Calculated properties

* Mn4Ni3Pd (space group Im-3m), at 4 GPa: GGA-PBEsol magnetic moment 0.00 μB/atom
* TiIrCoAl (space group Pmmm): PET-OMat-S (machine-learned potential) (remark: without LO-TO splitting) highest optical phonon frequency at Γ 360 1/cm
* Sr2Ca2Fe4Ge3 (space group Cmcm): GGA-PBE magnetic moment 0.65 μB/atom
* ordered Sn1.5GeSi0.5N4 (space group Pm): HSE06@PBE computed min. direct gap 2.342 eV
* Sn3S2Se4 (space group C2/m), (100) plane strained biaxially by +1.5%: PBE+D3(BJ) total energy per atom referenced to zero strain 2.190 meV per atom, average in-plane stress (σxx + σyy)/2 (tensile > 0) 1.000 GPa
* β-SiC, -1% uniaxial deformation along [001]: vdW-DF-cx volume per atom 10.5 A^3/atom [experiment: unstrained SiC (F-43m): volume 10.35 Å³/atom (diffraction)]
* FeCoNi2 (space group Fm-3m): GGA-PBEsol formation energy 0.14 eV atom⁻¹
* CsLuS2 (space group R-3m): GGA-PBEsol (remark: without LO-TO splitting) highest optical phonon frequency at Γ 279 1/cm
* Co2Cu (space group P-3m1), (0001) plane strained biaxially by -1%: MACE-MPA-0 (machine-learned potential) total energy per atom referenced to zero strain 3.000 meV per atom, average in-plane stress (σxx + σyy)/2 (tensile > 0) -4.367 GPa
* tetradymite-type Sb2SeTe2 (space group R-3m), +1.5% biaxial strain in the (0001) plane: PBE+D3(BJ) min. optical phonon freq. at Γ (imag. as negative) 49.14 1/cm
* CdGeP2 chalcopyrite, +1.5% uniaxial deformation along [100]: LDA computed min. direct gap 0.586 eV [experiment: unstrained CdGeP2 (I-42d): band gap 1.72 eV]
* HfPtS2Se2 (space group P2/m), +3.38% shear, axes [001] and [010]: GW (G0W0 from PBE) computed band-gap energy 1.11 eV
* Na2PtH4 (space group I4/mmm): MACE-MPA-0 (machine-learned potential) stiffness matrix element C44 14.43 GPa, Poisson's ratio νH in the Hill approximation 0.256, longitudinal wave velocity of the polycrystalline aggregate 3.592 km/s, polycrystalline shear wave velocity 2.058 km/s, Debye temperature ΘD from the average sound velocity 286.1 K
* Si3Ge2Sn (space group Imm2), (001) plane strained biaxially by -1%: GGA-PBE volume per atom 23.5 A^3/atom
* Mg3O2S (space group P-3m1): SevenNet-0 (machine-learned potential) bulk modulus K 95 GPa
* PtMoSe2Te2 (space group P3m1): PBE+D3(BJ) formation energy -0.18 eV atom⁻¹
* Mn3InC (space group Pm-3m): GGA-PBE (remark: doubtful) formation energy -0.02 eV atom⁻¹
* K2TaNbO6 (space group Fm-3m): r²SCAN mean electronic dielectric constant ε∞ 5.309, long-wavelength index of refraction (isotropic average) 2.304, linear birefringence (e-ray index minus o-ray index) 0.000 [experiment: KTa0.5Nb0.5O3 (alloy): refractive index 2.275 (film, at 488 nm)]
* AuCu3-type YTl3 (space group Pm-3m): LDA (VWN) (remark: doubtful) near-Fermi-level density of states (DOS, window half-width ≈ 0.2 eV) 0.489 states/eV per atom
* Ruddlesden–Popper Li2SrNb2O7 (space group Cmcm), -1% uniaxial deformation along [010]: PET-MAD-S 1.6 (machine-learned potential) volume per atom 11.7 A^3/atom [experiment: unstrained Li2SrNb2O7 (Cmcm): volume 11.74 Å³/atom (diffraction)]
* CuAu-ordered GaSb0.5As0.5, +1.12% shear, axes [110] and [001]: PET-MAD-S 1.6 (machine-learned potential) min. optical phonon freq. at Γ (imag. as negative) 72.20 1/cm
* ZrGe2 (space group Cmcm), +2.4% uniaxial deformation along [100]: GGA-PBEsol volume per atom 17.9 A^3/atom [experiment: unstrained ZrGe2 (Cmcm): volume 17.78 Å³/atom (diffraction)]
* Rh2NiCu2 (space group Immm): SevenNet-0 (machine-learned potential) bulk modulus K 200 GPa
* Ag3AsSe3 (space group R3c): GGA-PBE computed band-gap energy 0.85 eV